DFT results

| compound | space group | case | experiment | functional | remark | result |
|---|---|---|---|---|---|---|
| fcc nickel | - | - | shear modulus = 76 GPa (typical value), Young's modulus = 218 GPa (mean of published measurements), C11 = 246.5 GPa (fcc) | PBE | - | N(E) within ~0.2 eV of E_F 1.658 states/eV per atom; average Fermi velocity 2.870 10⁵ m/s; near-E_F spin polarization -79.17 %; Voigt–Reuss–Hill shear modulus 97.98 GPa; E_VRH 252.9 GPa; second-order elastic constant C11 284.1 GPa |
| In2EuSi2 | P4mm, No. 99 | uniaxially strained by +2.4% along [001] | - | WC | doubtful | N(E) within ~0.2 eV of E_F 0.360 states/eV per atom; near-E_F spin polarization 43.41 % |
| Pb2ZnS2Se | P-3m1 | - | - | WC | doubtful | N(E) within ~0.2 eV of E_F 0.029 states/eV per atom |
| InBe3 | P-6m2, No. 187 | at the lattice parameters of Be3Al | - | PBE | - | N(E) within ~0.2 eV of E_F 0.269 states/eV per atom; average Fermi velocity 9.169 10⁵ m/s |
| β-MoGe2 | I4/mmm | - | - | PBEsol | - | N(E) within ~0.2 eV of E_F 0.235 states/eV per atom; average Fermi velocity 4.000 10⁵ m/s |
| VTi4CN4 | Immm, No. 71 | +1.6% biaxial (001) strain at constant perpendicular cell length | - | revPBE | - | N(E) within ~0.2 eV of E_F 0.505 states/eV per atom |
| VTi2WSi4 | Pmm2, No. 25 | -1.5% biaxial strain parallel to (001) | - | PBE | - | N(E) within ~0.2 eV of E_F 0.573 states/eV per atom; E_strain 6.134 meV per atom; average in-plane normal stress (+ tensile, − compressive) -4.372 GPa |
| Cu2NiCo3 | Cm, No. 8 | uniaxially strained by -1% along [010] | - | RPBE | - | N(E) within ~0.2 eV of E_F 0.987 states/eV per atom; near-E_F spin polarization -67.89 %; maximum local spin moment 1.685 μB |
| Ti3ZrSi4 | Pm, No. 6 | +1% biaxial strain parallel to (001) | - | r²SCAN | - | N(E) within ~0.2 eV of E_F 0.282 states/eV per atom; E_strain 2.507 meV per atom; average in-plane normal stress (+ tensile, − compressive) 2.815 GPa |
| Pt2FeMn | I-4m2, No. 119 | uniaxially strained by -0.5% along [001] | - | LDA (VWN) | - | N(E) within ~0.2 eV of E_F 0.810 states/eV per atom; average Fermi velocity 2.873 10⁵ m/s; near-E_F spin polarization 56.65 %; maximum local spin moment 3.362 μB |
| LaNi2Ge2 | I4/mmm | +1% uniaxial strain along [001], other dimensions held | - | PBEsol | - | N(E) within ~0.2 eV of E_F 0.807 states/eV per atom; E_strain 0.920 meV per atom; applied uniaxial stress (σ > 0 for tension) 1.532 GPa |
| HgRh2Ag4Si | R3m, No. 160 | - | - | PBE | - | N(E) within ~0.2 eV of E_F 0.503 states/eV per atom |
| MoWO2S2 | P-6m2, No. 187 | +1% biaxial strain parallel to (0001) | - | PBE+D3(BJ) | - | N(E) within ~0.2 eV of E_F 0.126 states/eV per atom; E_strain 3.199 meV per atom; average in-plane normal stress (+ tensile, − compressive) 3.855 GPa |
| WTa2HfC4 | R3m, No. 160 | - | - | r²SCAN | - | N(E) within ~0.2 eV of E_F 0.295 states/eV per atom |
| CuMg4O5 | I4/mmm, No. 139 | - | - | PBEsol | - | N(E) within ~0.2 eV of E_F 0.306 states/eV per atom |
| L10 PdPt | P4/mmm, No. 123 | - | - | PBE | - | N(E) within ~0.2 eV of E_F 1.899 states/eV per atom; average Fermi velocity 3.223 10⁵ m/s |
| FeB-type titanium monosilicide | Pnma, No. 62 | - | - | TPSS | - | N(E) within ~0.2 eV of E_F 0.301 states/eV per atom |
| AlVHf3Si3 | Pm, No. 6 | - | - | PBE | - | N(E) within ~0.2 eV of E_F 0.330 states/eV per atom |
| InPb4Te5 | I4/mmm | -3% uniaxial strain along [100] | - | r²SCAN | doubtful: the k-mesh, or the interpolation on it, may be too coarse | N(E) within ~0.2 eV of E_F 0.144 states/eV per atom |
| Bi2Te3-type indium sesquitelluride | R-3m, No. 166 | +1.2% biaxial strain parallel to (0001) | - | LDA | - | N(E) within ~0.2 eV of E_F 0.299 states/eV per atom |
| NbVO4 | I-4m2, No. 119 | +1% biaxial strain parallel to (001) | - | PBE | - | N(E) within ~0.2 eV of E_F 0.607 states/eV per atom; near-E_F spin polarization 90.80 %; maximum local spin moment 1.633 μB |
| AlWZr2N4 | Cm, No. 8 | - | - | PBEsol | doubtful: the average over energy may be far from the value at the Fermi level itself, and can even change the other way | N(E) within ~0.2 eV of E_F 0.297 states/eV per atom |
| Zn6AgAu | R-3m, No. 166 | - | - | PBE | - | N(E) within ~0.2 eV of E_F 0.223 states/eV per atom |
| Ni2Pt2GeSi3 | Pm, No. 6 | uniaxially strained by +3.6% along [001] | - | MS2 | - | N(E) within ~0.2 eV of E_F 0.294 states/eV per atom |